SrCu2O4 (I41/a), element: O; r²SCAN; surface V_O formation energy: 1.34 eV
magnesium rhenium nitride (Mg₂ReN₃) (#12); r²SCAN (remark: the magnetic order is undecided); net spin moment: 0.0 μB per atom
Al₁₈F₂Mg₅Na₂O₃₂ (#12); r²SCAN; shear modulus μ: 65 GPa; Young modulus: 173 GPa
zinc telluride (#186); DD-RSH-CAM with spin-orbit coupling; calculated E_gap: 2.5 eV [expt.: ZnTe (F-43m): band gap 2.26 eV]
BaSSbTh (#129); r²SCAN+rVV10; shear modulus μ: 33 GPa; Young modulus: 85 GPa
Cs-Pt-In compound Cs₂Pt₂In (#164); r²SCAN+rVV10; volume per atom: 43 Å3/atom
AgAu6Sc7O14 (P-1), (-3122) surface; r²SCAN; ionization potential: 5.1 eV
Y-Ag compound Y₅Ag₂ (#15), (100) surface; r²SCAN; work function Φ: 3.1 eV
Gd4Fe3O12 (P-1); r²SCAN (remark: the magnetic order is undecided); maximum magnetic moment on an individual atom: 6.86 Bohr magnetons; saturation magnetic polarisation J_s: 0.52 T; E(lowest non-FM order) − E(FM): -18 meV per magnetic atom
AlAs₂Ir₂KPt₂Zr₂ (0001) surface (#166); r²SCAN; surface energy: 0.5 J m⁻²
GeHg₂Te₄ (#82); r²SCAN+rVV10; shear modulus μ: 16 GPa; Young modulus: 42 GPa
scandium hafnium boride (Sc₅Hf₂B₁₃) (#6); r²SCAN; volume per atom: 11 Å3/atom
lanthanum digermanide (#63); r²SCAN; E_form: -0.6 eV/atom
GaAlS2 (C2/c), neutral Ga vacancy; r²SCAN+rVV10; net moment change per monovacancy (ΔM_vac): 0.00 Bohr magnetons
cesium scandium telluride (CsSc₃Te₅) (#12); r²SCAN+rVV10; K_0: 31 GPa
Au₂₄Ba₁₁CsLa₄Zn₈ (#191); r²SCAN; volume per atom: 27 Å3/atom
lutetium hafnium nitride (Lu₂Hf₂N₃) (#166); r²SCAN; theoretical density: 12.54 g/cc; E_hull (compound itself excluded from the hull): 32 meV/atom; energy of cohesion: 6.86 eV/atom; N(E_F): 0.30 per eV per atom
GaSiHS (Pnma); r²SCAN; net spin moment: 0.0 μB per atom
lead copper gold oxide (PbCu₄Au₃O₁₂) (#204); r²SCAN+U; theoretical density: 9.80 g/cc; E_hull (compound itself excluded from the hull): 77 meV/atom; N(E_F): 0.10 per eV per atom
V21C20H (C2/m); r²SCAN; theoretical density: 5.83 g/cc; energy of cohesion: 6.57 eV/atom; N(E_F): 0.529 per eV per atom
Y3Fe3Sc2O12 (Ia-3d); r²SCAN+U; net spin moment: 0.0 μB per atom
vanadium(V) oxide (#91); HSE06; calculated E_g^dir: 2.85 eV; theoretical density: 2.45 g/cc; E_hull (compound itself excluded from the hull): -39 meV/atom [expt.: V2O5 (Pmmn): smallest direct gap 2.3 eV (powder, diffuse reflectance); V2O5 (rhombic, Pmmn): density 3.357 g/cm³ (291 K)]
AsGe₂KO₁₂Sr₂Y₂ (#73), gallium incorporated on the germanium sublattice (Ga_Ge); r²SCAN, against HSE06's band edges; depth ΔE of the deepest defect level from the closer of E_c and E_v: 1.61 eV; acceptor level position above E_v: 1.61 eV
scandium titanium oxide (ScTi₂O) (#129), (001) surface; r²SCAN; surface energy: 1.1 J m⁻²